Computed values

crystal	space group	system	theory	remark	highest optical phonon frequency at Γ [1/cm]	experimental value
RbLuRuH6	F-43m	-	r²SCAN	without LO-TO splitting	1801	-
ordered Cs₁.₅K₀.₅AuAs₀.₅P₀.₅	Pm, no. 6	under biaxial strain of -1% in the (001) plane	PBEsol	without LO-TO splitting	297	-
TiAu4	I4/m	-	PBEsol	without LO-TO splitting	208	-
2H-CuAlO₂	-	-	r²SCAN	without LO-TO splitting	864	CuAlO2 (delafossite, R-3m): highest zone-centre phonon = 767 cm⁻¹ (powder, Raman spectroscopy)
Ti2VC3	P-3m1	-	HSE06	without LO-TO splitting	734	-
Sr2TeBr2	R-3m	+0.75% uniaxial strain along [0001]	r2SCAN+D3(BJ)	without LO-TO splitting	162	-
InAl3P4	Pm	-	PET-OMAD-S (machine-learned potential)	without LO-TO splitting	436	-
Li-Ti-Rh-Pb compound LiTiRhPb	F4̄3m, no. 216	external pressure of 10 GPa	r²SCAN	without LO-TO splitting	416	-
Cd3In2GaP3Se3	Cm	+1.6% biaxial strain in the (010) plane, other dimensions held	r²SCAN	without LO-TO splitting	331	-
1T-TiS2	P-3m1	+1.12% shear strain between [11-20] and [1-100]	rVV10	without LO-TO splitting	349	-
Cs₂ThBr₅I	I4mm, no. 107	[100] axis strained uniaxially by +1.6%	HSE06	without LO-TO splitting	186	-
nickel rhodium fluoride (NiRhF₆)	R3̄, no. 148	under biaxial strain of -2.4% in the (0001) plane	PET-OMat-S (machine-learned potential)	without LO-TO splitting	591	-
Cs₂MoOBr₅	I4mm, no. 107	under biaxial strain of +3% in the (001) plane	PBEsol	without LO-TO splitting	963	-
Ag-Cu-Al compound Ag₃CuAl₄	P4/mmm, no. 123	-	MACE-MPA-0 (machine-learned potential)	without LO-TO splitting	228	-
SrPbCu2P2	P-3m1	-	r²SCAN	without LO-TO splitting	268	-
platinum palladium germanide (Pt₂PdGe)	Fmmm, no. 69	-	PET-OMat-S (machine-learned potential)	without LO-TO splitting	236	-
ZrMn2O6	P-31m	at 5 GPa	r²SCAN	not the ground state; without LO-TO splitting	789	-
Al₃BN₂P₂	P4̄m2, no. 115	under biaxial strain of +0.8% in the (001) plane	r²SCAN	without LO-TO splitting	721	-
Re-Pt compound RePt₂	Cmcm, no. 63	-	HSE06	without LO-TO splitting	195	-
Hf-Nb-Fe compound HfNbFe	Imma, no. 74	-	PET-OMat-S (machine-learned potential)	without LO-TO splitting	317	-
Al-Sc-Sn compound Al₂ScSn	P4/mmm, no. 123	-	LDA	without LO-TO splitting	293	-
AgCd2GaSe4	Pmn21	on the lattice of AgCd2GaS4	MACE-MPA-0 (machine-learned potential)	without LO-TO splitting	280	-
KTlLi₄Nb₂S₈	Pm, no. 6	-	HSE06	without LO-TO splitting	498	-
silver cadmium indium sulfide (AgCd₂InS₄)	I4̄2m, no. 121	(001) in-plane biaxial strain of -4.5%, no out-of-plane cell relaxation	PBEsol	without LO-TO splitting	351	-
wurtzite MgTe	P63mc	+1.5% biaxial strain in the (0001) plane	r²SCAN	without LO-TO splitting	260	-
yttrium indium oxide (YInO₃)	Pnma, no. 62	under biaxial strain of +0.8% in the (010) plane	r2SCAN+D3(BJ)	without LO-TO splitting	620	unstrained YInO3 (P63cm): highest zone-centre phonon = 611 cm⁻¹ (powder, 295 K, Raman)
In₃NAs₂	P3m1, no. 156	under biaxial strain of -1% in the (101̄0) plane	PET-MAD-S 1.6 (machine-learned potential)	without LO-TO splitting	517	-
lithium zirconium selenide (LiZrSe₂)	P3̄m1, no. 164	[0001] axis strained uniaxially by +0.75%	HSE06	without LO-TO splitting	317	-
Ge₂S₃	C2/m, no. 12	-	LDA	without LO-TO splitting	353	-
potassium niobium oxide (KNbO₃)	Amm2, no. 38	shear strain of +3.38% between the [001] and [100] directions	r²SCAN	without LO-TO splitting	612	unstrained KNbO3 (orthorhombic perovskite, Amm2): highest zone-centre phonon = 600 cm⁻¹ (ceramic, 300 K, Raman)
tantalum niobium bismuth nitride (TaNb₃BiN₃)	Cm, no. 8	-	PET-OMAD-S (machine-learned potential)	without LO-TO splitting	620	-
Pt4AlGa3Ge4	P-43m	-	PBEsol	without LO-TO splitting	275	-